Tl2CdZnF6 (Fm-3m) was studied in DFT-PBEsol, where its lowest zone-center optical phonon frequency (negative if imaginary) equals -29.18 cm⁻¹, its mean electronic dielectric constant ε∞ equals 3.437, its orientationally averaged refractive index in the long-wavelength limit equals 1.854 and its refractive index difference ne − no equals 0.000. Al5P4Sb (Imm2) (at the lattice parameters of Ga5P4Sb) was studied in DFT-r2SCAN, where its calculated minimum direct energy gap equals 0.799 eV. BN (boron nitride) (F-43m) was studied in non-SCC DFTB (tight binding), where its volume equals 6 Å3/atom. Measurements on it find a volume of 5.91 Å³/atom (diffraction). MnSi2 (manganese disilicide) (P4/mmm) was studied in SCAN, where its net magnetization equals 0.3 Bohr magnetons per atom.